Formula; Symmetry; System; Functional; Remark; Result; measured
IrPd3Zn4; P4/mmm; -; BLYP; -; D(E) averaged from about 0.2 eV below to about 0.2 eV above EF 0.246 states/eV per atom; -
HgPb2SSe2; Imm2, No. 44; -; r2SCAN; -; lowest Γ-point phonon frequency excluding acoustic modes (imaginary reported as negative) -46.73 1/cm; -
α-Cr2Ti; -; (001) biaxial strain, ε∥ = +3%, ε⊥ = 0; MACE-MPA-0 (machine-learned potential); without LO-TO splitting; ω_max(Γ) 329 1/cm; -
chalcopyrite silver selenogallate; I-42d, No. 122; external pressure of 6 GPa; HSE06; without LO-TO splitting; ω_max(Γ) 279 1/cm; AgGaSe2 (I-42d) at ambient pressure: highest zone-centre phonon = 252.1 cm⁻¹ (polarised infrared spectroscopy)
ordered Ge0.5Si0.5C; P-6m2, No. 187; +1% uniaxial deformation along [11-20]; r2SCAN+rVV10; -; "energy relative to the unstrained structure 2.018 meV atom⁻¹; uniaxial tensile stress (negative in compression) 4.354 GPa"; -
SrInN; P4/nmm; -; LDA; -; average volume per atom 19.6 Å³/atom; -
PbSiTeO6; P312; -; PBEsol; without LO-TO splitting; ω_max(Γ) 715 1/cm; -
Fe2MnSi3; Cmmm, No. 65; -; r2SCAN; -; "theoretical density 5.255 g/cm^3; average nearest-neighbour interatomic distance 2.400 Å; unit-cell parameter a 4.791 Å; cell length b 8.411 Å; lattice parameter c 3.934 Å; avg. NN distance at the Si site (6 neighbors) 2.411 Å"; -